DFT results

We ran rigid-ion Morse (force field) on θ-aluminum oxide (remark: without LO-TO splitting) and found that its highest-frequency Γ mode without LO–TO splitting is 933 cm⁻¹. When Al2O3 (corundum, R-3c) is measured, the highest zone-centre phonon is 751 cm⁻¹ (ceramic, Raman backscattering).
We ran MACE-MPA-0 (machine-learned potential) on Ni6InAs [P4/mmm] (remark: without LO-TO splitting) and found that its highest-frequency Γ mode without LO–TO splitting is 241 cm⁻¹.
We ran DFT (PBEsol) on orthorhombic Sr2ScNbO6 [#25] (remark: without LO-TO splitting) and found that its highest-frequency Γ mode without LO–TO splitting is 783 cm⁻¹.
We ran r2SCAN meta-GGA on rhombohedral Ba2LaSbO6 [#148] ((0001) plane strained biaxially by +2%) (remark: without LO-TO splitting) and found that its highest-frequency Γ mode without LO–TO splitting is 695 cm⁻¹.
We ran DFT-LDA on wurtzite indium(III) antimonide (remark: without LO-TO splitting) and found that its highest-frequency Γ mode without LO–TO splitting is 185 cm⁻¹. Experiment gives InSb (F-43m) a highest zone-centre phonon of 179.5 cm⁻¹ (300 K, THz-TDS and far-FTIR reflectivity).
When trigonal ordered InP0.5As0.5 [#156] (-1.5% strain along [0001], no Poisson relaxation) is calculated with PET-OMat-S (machine-learned potential) (remark: without LO-TO splitting), the highest-frequency Γ mode without LO–TO splitting is 294 cm⁻¹.
We ran rigid-ion Morse (force field) on rhombohedral Mg2ZrSiO6 [#146] (remark: without LO-TO splitting) and found that its highest-frequency Γ mode without LO–TO splitting is 839 cm⁻¹.
When tetragonal ordered Nb0.5Ta0.5C [#123] is calculated with r2SCAN meta-GGA (remark: without LO-TO splitting), the highest-frequency Γ mode without LO–TO splitting is 608 cm⁻¹.
When tetragonal KMgScN2 [#115] (+2.4% uniaxial strain parallel to [001]) is calculated with r2SCAN meta-GGA (remark: without LO-TO splitting), the highest-frequency Γ mode without LO–TO splitting is 503 cm⁻¹.
When fluorite-type MgF2 [Fm-3m] is calculated with r2SCAN meta-GGA (remark: without LO-TO splitting), the highest-frequency Γ mode without LO–TO splitting is 408 cm⁻¹. As measured, MgF2 (P42/mnm) has a highest zone-centre phonon of 515 cm⁻¹ (polarized Raman scattering at room temperature).
When orthorhombic In2BSb3 [#44] is calculated with DFT (PBEsol) (remark: without LO-TO splitting), the highest-frequency Γ mode without LO–TO splitting is 534 cm⁻¹.
When tetragonal ordered Cd0.6Zn0.4S [#139] (constrained to the Mg3Zn2S5 lattice) is calculated with SevenNet-l3i5 (machine-learned potential) (remark: without LO-TO splitting), the highest-frequency Γ mode without LO–TO splitting is 299 cm⁻¹.
When Ga2NP [P-6m2] is calculated with rVV10 (remark: without LO-TO splitting), the highest-frequency Γ mode without LO–TO splitting is 566 cm⁻¹.
When a sheet of Mo2SSe3 (+0.75% biaxial strain in its plane) is calculated with CHGNet 0.3.0 (machine-learned potential) (remark: without LO-TO splitting), the highest-frequency Γ mode without LO–TO splitting is 354 cm⁻¹.
When hcp palladium is calculated with BLYP (remark: without LO-TO splitting), the highest-frequency Γ mode without LO–TO splitting is 187 cm⁻¹.
We ran PET-OMat-S (machine-learned potential) on VMnAg5 [Cm] (remark: not the ground state; without LO-TO splitting) and found that its highest-frequency Γ mode without LO–TO splitting is 183 cm⁻¹.
When 3C-silicon carbide (+2.25% biaxial strain parallel to (110), zero out-of-plane strain) is calculated with DFT (PBE) (remark: without LO-TO splitting), the highest-frequency Γ mode without LO–TO splitting is 754 cm⁻¹. When unstrained SiC (3C (zinc blende), F-43m) is measured, the highest zone-centre phonon is 797.5 cm⁻¹ (292 K, FTIR reflectance).
We ran r2SCAN meta-GGA on monoclinic ordered Sn0.25Si0.75O2 [#12] (remark: without LO-TO splitting) and found that its highest-frequency Γ mode without LO–TO splitting is 901 cm⁻¹.
When BaAl2TiO6 [R32] is calculated with SevenNet-l3i5 (machine-learned potential) (remark: without LO-TO splitting), the highest-frequency Γ mode without LO–TO splitting is 780 cm⁻¹.
When cubic Mg3Sb2P4 [#215] (+3.6% biaxial strain parallel to (001), zero out-of-plane strain) is calculated with r2SCAN meta-GGA (remark: without LO-TO splitting), the highest-frequency Γ mode without LO–TO splitting is 291 cm⁻¹.
When hexagonal LaPd2Si3 [#191] (constrained to the LaPd2Ga3 lattice) is calculated with DFT (PBEsol) (remark: without LO-TO splitting), the highest-frequency Γ mode without LO–TO splitting is 319 cm⁻¹.
When trigonal ordered Cd0.5Hg0.5Se [#156] (-2.4% uniaxial strain parallel to [1-100]) is calculated with PET-OMAD-S (machine-learned potential) (remark: without LO-TO splitting), the highest-frequency Γ mode without LO–TO splitting is 182 cm⁻¹.
We ran Stillinger-Weber (force field) on CdHgSSe [P3m1] (+2% biaxial strain in the (0001) plane, other dimensions held) (remark: without LO-TO splitting) and found that its highest-frequency Γ mode without LO–TO splitting is 345 cm⁻¹.
We ran PET-OMat-S (machine-learned potential) on rhombohedral PtPdMn4 [#166] (remark: not the ground state; without LO-TO splitting) and found that its highest-frequency Γ mode without LO–TO splitting is 324 cm⁻¹.
When trigonal K2PtC2 [#164] ((11-20) plane strained biaxially by +1.5%) is calculated with DFT (PBEsol) (remark: without LO-TO splitting), the highest-frequency Γ mode without LO–TO splitting is 1759 cm⁻¹. As measured, unstrained K2PtC2 (P-3m1) has a highest zone-centre phonon of 1840 cm⁻¹ (powder, Raman).
When 2H-gallium(III) phosphide is calculated with DFT (PBE) (remark: without LO-TO splitting), the highest-frequency Γ mode without LO–TO splitting is 355 cm⁻¹. Experimentally, GaP (zinc blende, F-43m) has a highest zone-centre phonon of 367 cm⁻¹ (Raman spectroscopy).
When rhombohedral ordered In0.5Ga0.5P0.5As0.5 [#160] (+0.75% uniaxial strain parallel to [0001]) is calculated with GFN1-xTB (tight binding) (remark: without LO-TO splitting), the highest-frequency Γ mode without LO–TO splitting is 314 cm⁻¹.
When CuPt-ordered Ga0.5Al0.5As is calculated with DFT (PBE) (remark: without LO-TO splitting), the highest-frequency Γ mode without LO–TO splitting is 352 cm⁻¹.
We ran DFT (PBE) on tetragonal Ge2SnTiO6 [#123] (remark: without LO-TO splitting) and found that its highest-frequency Γ mode without LO–TO splitting is 817 cm⁻¹.
We ran DFT (PBEsol) on cubic Cs2AgBiBr6 (CABB) [#225] (-0.75% uniaxial strain parallel to [111]) (remark: without LO-TO splitting) and found that its highest-frequency Γ mode without LO–TO splitting is 176 cm⁻¹. Experimentally, unstrained Cs2AgBiBr6 (Fm-3m) has a highest zone-centre phonon of 175 cm⁻¹ (single crystal, Raman spectroscopy at 532 nm).
We ran PET-MAD-S 1.6 (machine-learned potential) on rhombohedral RhPt [#166] (remark: without LO-TO splitting) and found that its highest-frequency Γ mode without LO–TO splitting is 229 cm⁻¹.
We ran r2SCAN meta-GGA on open-framework silicon (Si24) [#63] ((001) plane strained biaxially by -2.25%) (remark: without LO-TO splitting) and found that its highest-frequency Γ mode without LO–TO splitting is 564 cm⁻¹. As measured, unstrained Si (Fd-3m) has a highest zone-centre phonon of 520 cm⁻¹ (Raman scattering).